PBEsol with spin–orbit coupling gives LaPtSn (P-62m) an ωp of 2.0 eV, a root mean square electron velocity on the Fermi surface of 0.37 ×10⁶ m/s, a logarithmic average phonon frequency ω_log of 10 meV, a root-mean-square phonon energy ħω_2 weighted by electron–phonon coupling of 11 meV, an electron-phonon coupling constant λ times mean square phonon energy of 22 meV² and a λ-weighted median phonon energy of 9.9 meV.

PBEsol gives Fe₂Al (P-3m1) a majority-spin plasma energy of 4.6 eV, a Fermi-level DOS of majority-spin electrons of 0.25 per eV per atom, a majority-spin electron–phonon coupling constant λ of 0.17, a λtr (majority spin) of 0.19, a ħω_p (minority spin) of 3.1 eV and a minority-spin DOS at EF of 0.34 per eV per atom.

Measurements on NaBi (P4/mmm) find an electron–phonon coupling constant of 0.62 (tetragonal, by McMillan's formula, heat capacity with McMillan formula). PBEsol with spin–orbit coupling predicts that CuAu-type NaBi has an ωp of 5.6 eV, a root mean square electron velocity on the Fermi surface of 1.02 ×10⁶ m/s, a N(EF) for both spins of 0.31 per eV per atom, a total e–ph coupling constant of 0.47, a transport electron-phonon coupling constant of 0.63 and an energy below which phonons contribute 50% of the transport coupling constant λtr of 6.6 meV.

r2SCAN gives LaMg₈Zn₄ (I4/mmm) an ωp of 4.5 eV, a root mean square electron velocity on the Fermi surface of 0.75 ×10⁶ m/s, a N(EF) for both spins of 0.28 per eV per atom, a total e–ph coupling constant of 0.25, a transport electron-phonon coupling constant of 0.25 and an energy below which phonons contribute 50% of the transport coupling constant λtr of 13 meV.

r2SCAN predicts that Heusler LiNi₂Sn has an ωp of 6.5 eV, a root mean square electron velocity on the Fermi surface of 0.61 ×10⁶ m/s, a N(EF) for both spins of 0.57 per eV per atom, a total e–ph coupling constant of 0.36, a transport electron-phonon coupling constant of 0.39 and an energy below which phonons contribute 50% of the transport coupling constant λtr of 9.6 meV.

PBEsol with spin–orbit coupling predicts that WMo (Fd-3m) has an ωp of 7.1 eV, a root mean square electron velocity on the Fermi surface of 0.81 ×10⁶ m/s, a logarithmic average phonon frequency ω_log of 21 meV, a root-mean-square phonon energy ħω_2 weighted by electron–phonon coupling of 23 meV, an electron-phonon coupling constant λ times mean square phonon energy of 170 meV² and a λ-weighted median phonon energy of 21 meV.

PBEsol with spin–orbit coupling gives Hf₂Pd (I4/mmm) an ωp of 4.6 eV, a root mean square electron velocity on the Fermi surface of 0.53 ×10⁶ m/s, a logarithmic average phonon frequency ω_log of 11 meV, a root-mean-square phonon energy ħω_2 weighted by electron–phonon coupling of 13 meV, an electron-phonon coupling constant λ times mean square phonon energy of 54 meV² and a λ-weighted median phonon energy of 11 meV.

PBEsol gives Fe₄Pt (I4/m) a majority-spin plasma energy of 4.7 eV, a Fermi-level DOS of majority-spin electrons of 0.18 per eV per atom, a majority-spin electron–phonon coupling constant λ of 0.09, a λtr (majority spin) of 0.09, a ħω_p (minority spin) of 2.8 eV and a minority-spin DOS at EF of 0.43 per eV per atom.

r2SCAN predicts that Y₃Ni₄B₄C₃ (I4/mmm) has an ωp of 3.2 eV, a root mean square electron velocity on the Fermi surface of 0.37 ×10⁶ m/s, a N(EF) for both spins of 0.32 per eV per atom, a total e–ph coupling constant of 0.32, a transport electron-phonon coupling constant of 0.40 and an energy below which phonons contribute 50% of the transport coupling constant λtr of 27 meV.

r2SCAN gives Nb6Zn7 (R-3m) an ωp of 2.3 eV, a root mean square electron velocity on the Fermi surface of 0.33 ×10⁶ m/s, a N(EF) for both spins of 0.27 per eV per atom, a total e–ph coupling constant of 0.21, a transport electron-phonon coupling constant of 0.21 and an energy below which phonons contribute 50% of the transport coupling constant λtr of 20 meV.

Measurements on ZrN (Fm-3m) find a plasma energy of 7.66 eV (film, 295 K, Drude-Lorentz fit to published optical spectra). r2SCAN gives rock-salt ZrN (Fm-3m) an ωp of 8.9 eV, a root mean square electron velocity on the Fermi surface of 1.06 ×10⁶ m/s, a logarithmic average phonon frequency ω_log of 29 meV, a root-mean-square phonon energy ħω_2 weighted by electron–phonon coupling of 38 meV, an electron-phonon coupling constant λ times mean square phonon energy of 1200 meV² and a λ-weighted median phonon energy of 25 meV.

r2SCAN gives D019 Ti₃In (P6₃/mmc) an ωp of 2.2 eV, a root mean square electron velocity on the Fermi surface of 0.23 ×10⁶ m/s, a logarithmic average phonon frequency ω_log of 19 meV, a root-mean-square phonon energy ħω_2 weighted by electron–phonon coupling of 22 meV, an electron-phonon coupling constant λ times mean square phonon energy of 150 meV² and a λ-weighted median phonon energy of 21 meV.

r2SCAN gives ScAg₄ (I4/m) an ωp of 4.4 eV, a root mean square electron velocity on the Fermi surface of 0.59 ×10⁶ m/s, a logarithmic average phonon frequency ω_log of 14 meV, a root-mean-square phonon energy ħω_2 weighted by electron–phonon coupling of 17 meV, an electron-phonon coupling constant λ times mean square phonon energy of 48 meV² and a λ-weighted median phonon energy of 13 meV.

r2SCAN gives Nb₃Ge₂ (P4/mbm) an ωp of 3.7 eV, a root mean square electron velocity on the Fermi surface of 0.37 ×10⁶ m/s, a logarithmic average phonon frequency ω_log of 16 meV, a root-mean-square phonon energy ħω_2 weighted by electron–phonon coupling of 18 meV, an electron-phonon coupling constant λ times mean square phonon energy of 300 meV² and a λ-weighted median phonon energy of 15 meV.

r2SCAN predicts that Zr₃InN (Cmcm) has an ωp of 3.6 eV, a root mean square electron velocity on the Fermi surface of 0.44 ×10⁶ m/s, a N(EF) for both spins of 0.46 per eV per atom, a total e–ph coupling constant of 0.34, a transport electron-phonon coupling constant of 0.37 and an energy below which phonons contribute 50% of the transport coupling constant λtr of 19 meV.

PBEsol with spin–orbit coupling gives Sc₃Sb₂Te (P6₃/mmc) an ωp of 2.8 eV, a root mean square electron velocity on the Fermi surface of 0.46 ×10⁶ m/s, a logarithmic average phonon frequency ω_log of 17 meV, a root-mean-square phonon energy ħω_2 weighted by electron–phonon coupling of 21 meV, an electron-phonon coupling constant λ times mean square phonon energy of 66 meV² and a λ-weighted median phonon energy of 23 meV.